Computed values

With LAK, we obtain for Co1 Ge2 Mn1 Ru2 (P3m1, trigonal) (remark: doubtful: it includes the strain energy of another functional's geometry) an enthalpy of formation of -0.21 eV/atom.
Calculations on Hf3ZrO8 (P-4m2) (+2% biaxial strain in the (100) plane) with r2SCAN meta-GGA yield a reciprocal of the direction-averaged inverse hole effective mass of 1.285 m_0, a total energy per atom referenced to zero strain of 7.216 meV atom⁻¹ and a mean in-plane stress (negative in compression) of 5.219 GPa.
With DFT (PBEsol), we obtain for SmRh2InBi (I4mm) a lattice constant a of 4.395 Å, a unit cell dimension c of 11.52 Å, a volumetric mass density of 10.15 g/cm3 and an average nearest-neighbor distance of 2.765 Å.
Calculations on zinc-blende Si₀.₅Ge₀.₅ (F4̄3m, cubic) with rVV10 (remark: without LO-TO splitting) yield a maximum zone-center phonon frequency (no LO-TO splitting) of 398 cm-1. When Si0.5Ge0.5 (diamond-type random alloy, Fd-3m) is measured, the highest zone-centre phonon is 490 cm⁻¹ (film, 300 K, Raman scattering).
Calculations on LiNaClBr (R3m) (+3% biaxial strain in the (0001) plane) with DFT (PBEsol) yield a total energy per atom referenced to zero strain of 4.975 meV atom⁻¹ and a mean in-plane stress (negative in compression) of 1.362 GPa.
Calculations on L12 ScPt₃ (Pm3̄m, cubic) with DFT (PBE) yield an incompressibility of 198 GPa.
With DFT (PBEsol), we obtain for Ge3 Hf3 N8 (P6̄, hexagonal) a volumetric mass density of 7.079 g/cm3, an average nearest-neighbor distance of 1.902 Å, a lattice constant a of 8.500 Å, a unit cell dimension c of 3.245 Å and a ⟨d⟩ from the Hf site to its 4 NNs of 2.018 Å.
With DFT (PBE), we obtain for O4 Ti1 V1 (I4̄m2, tetragonal) a near-Fermi-level density of states (DOS, window half-width ≈ 0.2 eV) of 0.547 states/eV per atom, a spin polarisation near the Fermi level of 95.33 % and a max. atomic spin moment m_s of 0.792 Bohr magnetons.
With HSE06@PBE, we obtain for Ag5PS4I2 (Amm2) (+1% biaxial strain in the (001) plane) a calculated energy band gap of 1.99 eV.
With mBJ, we obtain for Cd1 Mg2 Se6 Zn3 (P3m1, trigonal) an effective mass of electrons of 0.23 m_0.
Calculations on Ca1 O6 Pb1 Zr2 (P4mm, tetragonal) with SevenNet-l3i5 (machine-learned potential) yield a wavenumber of the lowest-lying optical phonon at the Brillouin zone centre (negative if imaginary) of -40.06 cm-1.
Calculations on bismuth-II with SCAN (remark: doubtful) yield a cell volume per atom of 33.0 Å³ per atom. As measured, Bi (R-3m) has a volume of 34.99 Å³/atom (4 K, diffraction).